Formula; Symmetry; System; Theory; Calculated band gap [eV]; experimental value
Y2Sc2O; P4/mmm; -; LAK; 0.00; -
Hf2TaSe4Te2; C2/m, no. 12; +2.25% shear deformation between [010] and [001]; HSE06+D3(BJ); 0.00; -
TiNb2AlC2; P63/mmc, no. 194; +3.38% shear deformation between [1-100] and [0001]; OFR2; 0.00; -
ZrTiO4; I41md; at 9 GPa; HSE06; 4.02; ZrTiO4 (alloy, Pbcn) at ambient pressure: band gap = 3.65 eV (diffuse reflectance at room temperature)